## cubic In4SbAs3 (P-43m)
PBE results
remark: doubtful
Vickers hardness (empirical estimate): 2.614 GPa
longitudinal speed of sound in a polycrystal: 3.582 km/s
transverse speed of sound in a polycrystal: 1.792 km/s
elastic Debye temperature: 190.5 K

## YCo5 (P6/mmm)
PBEsol results
formation energy: -0.08 eV per atom

## HfZrN2Cl2, sheet
HSE06 results
remark: doubtful
ionization potential: 7.33 eV

## Fe3CoNi2 (C2/m), +3% biaxial strain in the (001) plane
EAM (force field) results
energy relative to the unstrained cell: -1.062 meV/atom
mean in-plane stress, positive in tension: -1.899 GPa

## α-CsCl (Pm-3m), +0.5% biaxial strain in the (001) plane
LDA results
volume: 31.3 Å³ per atom
experiment: unstrained CsCl (Pm-3m): volume = 34.84 Å³/atom (diffraction)

## rhombohedral CuAlC2O6 (R-3), under biaxial strain of -0.75% in the (0001) plane
PBEsol results
calculated smallest direct gap: 1.429 eV

## hexagonal Cs5NaSe3 (P-62m)
vdW-DF-cx results
calculated band gap: 1.30 eV

## L21 MnPt2Al, in the MnAu2Al lattice
PBEsol results
mean distance to the nearest neighbour: 2.734 Å
mean distance from the Pt site to its 8 nearest neighbours: 2.734 Å

## tetragonal KHF2 (I4/mcm)
LDA results
mean electron effective mass: 0.55 electron masses

## tetragonal ZrVN2 (P4/mmm), uniaxial [110] strain of +2.25%
PBEsol results
density of states within about 0.2 eV of the Fermi level: 0.752 states/eV per atom
mean Fermi velocity: 4.073 10⁵ m/s
spin polarisation near the Fermi level: 38.03 %
largest spin moment on one atom: 0.832 μB
energy relative to the unstrained cell: 7.824 meV/atom
uniaxial stress, positive in tension: 10.35 GPa

## orthorhombic Ru2Co2PdNi3 (Pmm2)
r2SCAN results
remark: doubtful: it includes the strain energy of another functional's geometry
formation energy: 0.16 eV per atom

## ilmenite NiTiO3 (R-3), uniaxial [1-100] strain of -1.2%
PBE results
lattice constant a: 5.026 Å
lattice constant c: 13.87 Å
density: 5.033 g/cm³
mean distance to the nearest neighbour: 1.913 Å
shortest distance from Ni to its first shell of neighbours: 2.044 Å
longest distance from Ni to its first shell of neighbours: 2.099 Å
experiment: unstrained NiTiO3 (hexagonal, R-3): density = 5 g/cm³ (298 K); unstrained NiTiO3 (ilmenite type, R-3): a = 5.039, c = 13.811 Å

## In2AlP3 (P-3m1)
vdW-DF-cx results
lowest optical phonon at the zone centre (negative if imaginary): 84.82 cm⁻¹

## Na12Au2CuAgO8 (Amm2)
PBE results
volume: 18.3 Å³ per atom

## rock-salt GaP (Fm-3m), at 1.5 GPa
vdW-DF-cx results
remark: doubtful: it includes the strain energy of another functional's geometry
enthalpy relative to the P63/mmc structure: -262.1 meV/atom

## PbMgS2 (R3m)
LDA results
calculated smallest direct gap: 1.592 eV